Calculations on a free-standing 2D crystal of BiSbTe3 with DFT-PBE (remark: without LO-TO splitting) yield a highest-frequency Γ mode without LO–TO splitting of 162 cm^-1.
As measured, SnSSe (alloy, P-3m1) has a band gap of 1.59 eV (nanostructure, diffuse reflectance). With PBE0, we obtain for Janus SnSSe [P3m1] a calculated bandgap of 2.08 eV.